Calculated properties

compound; symmetry; system; functional; remark; result; measured
tetragonal MnFeCoSi; I-4; -; PBE; -; mean atomic volume 11.9 Å³/atom; -
trigonal Zr₃Ta₃Al₂C₄; P3m1; lattice fixed to that of Ti₃Ta₃Al₂C₄; r²SCAN; -; N(E) within ~0.4 eV of EF 0.308 states/eV per atom; -
B1 InAs; -; ε_[110] = -1.6%, uniaxial; GFN1-xTB (tight binding); -; mean atomic volume 19.5 Å³/atom; unstrained InAs (F-43m): volume 27.79 Å³/atom (diffraction)
cubic Cr₃Si; Fm-3m; +2% isotropic strain within the (110) plane; PBEsol; doubtful; net magnetization 0.32 μB per atom; -
orthorhombic ordered Ga₀.₅Al₀.₅P; Pmn2₁; +3% biaxial (001) strain at constant perpendicular cell length; PBE; -; "ΔE vs. the undeformed cell 20.12 meV/atom; average in-plane stress (tensile positive) 4.845 GPa"; -
tetragonal PbCaNb₂O₆; P4/mmm; -; r²SCAN; -; N(E) within ~0.2 eV of EF 0.295 states/eV per atom; -
fluoroperovskite CsCaF₃; -; +1.12% [110]/[001] shear strain; GW (G0W0@PBE); -; calculated Eg^dir 10.51 eV; -
cubic Ti; Im-3m; -; PBE; doubtful: the cell is unstable against strain in DFT; "C11 90.73 GPa; C12 113.6 GPa; C44 40.83 GPa"; -